Computed values

* HfIrSn, (110)-oriented film, ca. 9 Å thick, outermost iridium exchanged for ruthenium: DFT-LDA electron work function 4.29 eV
* BaMgCu2(10-10) surface (space group P63/mmc, hexagonal), 7.8 Å thin film: r2SCAN+rVV10+SOC (remark: doubtful) DOS near EF (about ±0.2 eV) 0.458 states/eV per atom
* Cu7In6 (space group R-3m, rhombohedral), mercury replacing indium (16-fold site), 1 out of 24: DFT (PBEsol) substitutional energy 0.07 eV
* Ga2Al2P3As (space group Cmm2, orthorhombic): r2SCAN meta-GGA GH 52.63 GPa, VRH-averaged elastic modulus E 131.1 GPa, VRH Poisson's ratio 0.246, Vickers hardness HV from an empirical formula 7.947 GPa, longitudinal sound speed in the polycrystalline material 6.604 km/s, transverse acoustic velocity vT in polycrystalline form 3.834 km/s
* Zr6CoSi2 (space group P31m), neutral Si vacancy, 27-atom cell: r2SCAN meta-GGA DOS near EF (about ±0.4 eV) 1.034 states/eV per atom
* Zr4Al (space group I4/m, tetragonal): r2SCAN meta-GGA cell length a 7.082 Å, c lattice constant 4.322 Å, density 6.004 g/cm³, nearest-neighbor distance averaged over all atoms 3.028 Å, minimum interatomic distance 3.011 Å
* Co2Te2ClBr (space group Pmm2, orthorhombic), ultrathin sheet, 1-layer slab: r2SCAN meta-GGA net magnetization 0.04 Bohr magnetons per atom
* YbZnSn (space group P63mc, hexagonal): DFT (PBEsol) average volume per atom 21.9 A^3/atom; vs experiment: volume 23.32 Å³/atom (diffraction)
* monoclinic LaNbO4: HSE06 hybrid DFT average volume per atom 13.9 A^3/atom; vs experiment: volume 13.85 Å³/atom (diffraction)
* BaCaMnTe3 (space group Cmcm, orthorhombic), neutral manganese antisite on the tellurium site (6-fold site), periodic cell with 36 atoms: HSE03 (remark: not the ground state) calculated max. energy gap near EF 0.860 eV, calculated HOMO-LUMO gap 0.646 eV, total spin moment per cell 33 μ_B, maximum site-projected spin moment 4.562 μ_B
* Sn2Te3 (space group Pnma, orthorhombic): vdW-DF3-opt2 average volume per atom 32.0 A^3/atom
* Ba3Sc2O7 (space group I4/mmm, tetragonal), neutral lithium interstitial, periodic cell with 60 atoms: r2SCAN meta-GGA maximum displacement of a host atom from its unrelaxed position 0.370 Å